Simulation summary

We ran DFT (r2SCAN) on tetragonal Mo3 Re1 (space group No. 123) and found that its a is 4.441 Å, its unit-cell parameter c is 3.136 Å, its calculated density is 12.73 g/cm3 and its mean nearest-neighbour distance is 2.718 Å.

When tetragonal O9 Sr3 Ti2 Zr1 (space group No. 123) is calculated with DFT-PBEsol, the heat of formation is -3.3 eV per atom.

We ran DFT (r2SCAN) on tetragonal Au4 Cr1 (space group No. 87) (+1% [100] uniaxial strain) and found that its calculated bandgap energy is 0.0 eV.

When orthorhombic Cd5 O6 Zn1 (space group No. 38) is calculated with DFT (r2SCAN) (remark: doubtful: the gap is so narrow that the bands may be crossed or inverted), the calculated bandgap energy is 0.1 eV. Experiment gives Cd5 O6 Zn1 (alloy, Fm-3m) an optical gap of 2.88 eV (film, optical absorption).

When orthorhombic C1 Co4 Sr1 (space group No. 62) is calculated with DFT-PBE, the heat of formation is 0.1 eV per atom.

When NiAsSe (space group P213) is calculated with DFT-PBE, the DOS within ~0.4 eV of EF is 0.494 states/eV per atom.

We ran hybrid DFT (HSE06) on tetragonal Hf1 O6 Pb2 Ti1 (space group No. 123) and found that its calculated bandgap energy is 2.8 eV.

We ran PBE+U on SrMn2Si2O7 (space group Cmcm) and found that its a is 13.39 Å, its b is 8.033 Å and its unit-cell parameter c is 6.549 Å.

When tetragonal As2 Bi1 Ga3 (space group No. 119) is calculated with PET-OMAD-S+D3(BJ) (machine-learned potential), the C44 is 36.39 GPa, the VRH Poisson's ratio is 0.290, the speed of sound (longitudinal, polycrystalline) is 3.852 km s⁻¹, the vt (polycrystal) is 2.094 km s⁻¹ and the ΘD (elastic) is 239.2 K.

When rhombohedral Li1 O3 Ta1 (space group No. 167) is calculated with HSE06@PBE, the calculated bandgap energy is 5.2 eV. Experiment gives Li1 O3 Ta1 (R3c) a band gap of 4.7 eV.

When B1 LaTe (biaxial ε∥ = +1.5%, (110) plane) is calculated with PET-OMat-S (machine-learned potential), the E_strained − E_unstrained is 3.571 meV atom⁻¹ and the direction-averaged in-plane stress σip (positive for tension) is 1.098 GPa.

When Co6PtNi (space group P-6m2) (+1.6% uniaxial strain along [0001]) is calculated with DFT (r2SCAN), the total magnetic moment per atom is 1.5 μ_B/atom.

When rhombohedral Al1 Ga2 In1 O6 (space group No. 146) is calculated with PBE+D4 (remark: doubtful: it includes the strain energy of another functional's geometry), the heat of formation is -2.1 eV per atom.

When hexagonal Sb1 Te4 V1 (space group No. 187) is calculated with DFT (LDA), the DOS within ~0.2 eV of EF is 0.661 states/eV per atom, the near-EF spin polarization is -23.91 % and the maximum spin magnetic moment on a single atom is 0.724 Bohr magnetons.

When orthorhombic B4 Ni13 Tb4 (space group No. 65) is calculated with DFT-PBE, the heat of formation is -0.4 eV per atom.

When MnFeOS (space group R3m) is calculated with PET-OMat-S (machine-learned potential), the lowest optical phonon frequency at Γ (imaginary shown as negative) is -74.00 1/cm.

We ran DFT (LDA) on monoclinic ordered In₀.₇₅Ga₀.₂₅N (space group No. 6) (biaxial ε∥ = -1.5%, (001) plane) and found that its average volume per atom is 14 Å³ per atom.

We ran DFT (LDA) on alpha-Al2O3 (space group R-3c) and found that its calculated bandgap energy is 6.0 eV. Experiment gives it a band gap of 8.8 eV.

When tetragonal TiH₂ (biaxial ε∥ = -1.6%, (001) plane) is calculated with vdW-DF2, the DOS within ~0.2 eV of EF is 0.649 states/eV per atom, the ⟨vF⟩ is 1.760 10⁵ m/s, the E_strained − E_unstrained is 0.610 meV atom⁻¹ and the direction-averaged in-plane stress σip (positive for tension) is 0.114 GPa.

We ran DFT-PBE on orthorhombic ordered W₀.₅Mo₀.₅N (space group No. 51) (biaxial ε∥ = +2.4%, (010) plane) and found that its maximum first-shell Mo–neighbour separation r_max is 2.239 Å and its out-of-plane strain normal to (010) is -1.613 %.

When trigonal Al3 B2 N6 Sc1 (space group No. 156) (8 GPa) is calculated with DFT-PBE, the electron band mass is 1.80 mₑ.

When orthorhombic Ag1 Li2 Sb1 (space group No. 63) (biaxial ε∥ = +1.6%, (001) plane) is calculated with HSE06@PBE, the calculated bandgap energy is 0.7 eV.

When monoclinic Mg4 O8 Ti1 Zr1 (space group No. 12) is calculated with DFT-PBEsol, the d_min(O–first shell) is 1.944 Å and the maximum first-shell O–neighbour separation r_max is 2.121 Å.

We ran PET-OMAD-S (machine-learned potential) on rhombohedral N5 Nb2 Ta1 Zr2 (space group No. 160) and found that its average volume per atom is 11 Å³ per atom.

We ran PET-OMat-S (machine-learned potential) on cubic Ni4 Si3 Sn1 V4 (space group No. 215) and found that its lowest optical phonon frequency at Γ (imaginary shown as negative) is 129.9 1/cm.

We ran AM05 on orthorhombic Hf3 O8 Sn1 (space group No. 21) (constrained to the Hf₃TiO₈ lattice) and found that its calculated lowest direct bandgap is 4.532 eV.

When alpha-HgI₂ (space group No. 137) is calculated with PBEsol0, the calculated lowest direct bandgap is 2.572 eV. In the lab, HgI2 (P42/nmc) shows a band gap of 2.1 eV (red tetragonal, 300 K).

When M'-YTaO4 (space group P2/c) is calculated with DFT-PBE, the d_min(O–first shell) is 1.886 Å and the maximum first-shell O–neighbour separation r_max is 2.000 Å.

We ran DFT-PBEsol on orthorhombic Mo1 N2 Nb1 (space group No. 25) (remark: without LO-TO splitting) and found that its highest phonon wavenumber at q = 0 (without LO–TO splitting) is 604 1/cm.

When trigonal S3 Se1 Sn1 Ti1 (space group No. 156) is calculated with PBE+D3(BJ), the calculated density is 4.466 g/cm3, the mean nearest-neighbour distance is 2.526 Å, the a is 3.572 Å, the unit-cell parameter c is 11.50 Å and the average nearest-neighbor distance at the 6-coordinate Ti site is 2.460 Å.

We ran DFT-PBEsol on trigonal Fe1 Mn1 Ni1 (space group No. 156) (-2.25% [0001] uniaxial strain) and found that its average volume per atom is 10 Å³ per atom.

We ran DFT (r2SCAN) on hexagonal Al1 P1 (space group No. 194) and found that its DOS within ~0.2 eV of EF is 0.098 states/eV per atom and its energy relative to zinc blende is 321.6 meV atom⁻¹.